Computed values

## V5Fe6Zn (Immm)
r2SCAN meta-GGA results
V/N: 12.7 Å³/atom

## Sc2Rh5B2As (P4/mbm)
r2SCAN meta-GGA results
B quadrupolar coupling magnitude: 0.534 MHz
B NQR frequency ν_NQR (highest line): 0.271 MHz
Vzz at the As nucleus: 0.71 ×10²¹ V/m²
As quadrupolar asymmetry parameter ηQ: 0.00
As quadrupolar coupling magnitude: 5.36 MHz
As NQR frequency ν_NQR (highest line): 2.68 MHz

## Ag2FeTeO6 (R-3)
HSE06 hybrid DFT results
maximum absolute local magnetic moment on Fe (atomic-sphere integration): 4.08 μB
maximum absolute local magnetic moment on Ag (atomic-sphere integration): 0.20 μB
maximum absolute local magnetic moment on O (atomic-sphere integration): 0.20 μB

## CuMnS4 (P2_1/c)
r2SCAN meta-GGA results
V/N: 17.1 Å³/atom

## Cu3(AsO4)2 (P-1)
r2SCAN meta-GGA results
V/N: 11.9 Å³/atom
experiment: Cu3(AsO4)2 (P21/c): volume = 11.89 Å³/atom (diffraction)

## C5H4MnN2O5 (P2_1)
r2SCAN+rVV10 results
modulus of elasticity in shear: 9.6 GPa
Young's modulus: 25.7 GPa
transverse contraction ratio: 0.34
calculated density: 2.19 g/cc
inverse volume compressibility: 15.2 GPa
universal elastic anisotropy (AU): 13

## Na2AsBr5 (C2)
r2SCAN+rVV10 shifted to the HSE06 gap results
long-wavelength refractive index: 2.07
high-frequency relative permittivity: 4.30
n(589 nm): 2.24
optical anisotropy Δn in the long-wavelength limit: 0.152
refractive-index anisotropy at 589 nm: 0.102
absorption threshold for vertical transitions at α = 1 μm⁻¹: 2.51 eV

## YbMgCd2 (Fm-3m)
r2SCAN meta-GGA results
C_abs/V of a small sphere in water (400–700 nm): 19 μm²/μm³
C_abs/V of a small sphere in water (700–1350 nm): 4.8 μm²/μm³

## Ba2MgGa4Sn3 (P-4m2)
r2SCAN meta-GGA results
5s-projected electron count per Sn site in the occupied bands: 1.3
Sn 5s-band center vs. EF (occupied states): -7.78 eV
5p-projected electron count per Sn site in the occupied bands: 2.9
Sn 5p-band center vs. EF (occupied states): -3.34 eV

## C15H12N6O3Zn (P-1)
r2SCAN+rVV10 results
hole effective mass at 5° from [1−10]: 1.6 m_0
hole effective mass at 14° from [110]: 14 m_0
effective mass of holes along c*: 40 m_0

## MgGaSn (I4mm)
r2SCAN meta-GGA results
heat of formation: 0.04 eV/atom

## SrHf(PO4)2 (C2/m)
r2SCAN meta-GGA results
effective mass of electrons: 1.90 m_0

## Li2Tl(CO3)(PO4) (P2_1/m)
HSE06 hybrid DFT results
computed band-gap energy: 3.32 eV

## NaPu4Br10 (I4/m)
r2SCAN+U results
mean net atomic charge of Na from Bader analysis: 0.90 e
mean net atomic charge of Pu from Bader analysis: 1.66 e
mean net atomic charge of Br from Bader analysis: -0.75 e

## MnIr3 (Pm-3m)
r2SCAN meta-GGA results
heat of formation: -0.22 eV/atom

## SrRh2InSi (P4/nmm)
r2SCAN meta-GGA results
average QTAIM atomic volume of Sr: 17.3 Å³
average QTAIM atomic volume of Rh: 22.5 Å³
average QTAIM atomic volume of In: 20.4 Å³
average QTAIM atomic volume of Si: 14.4 Å³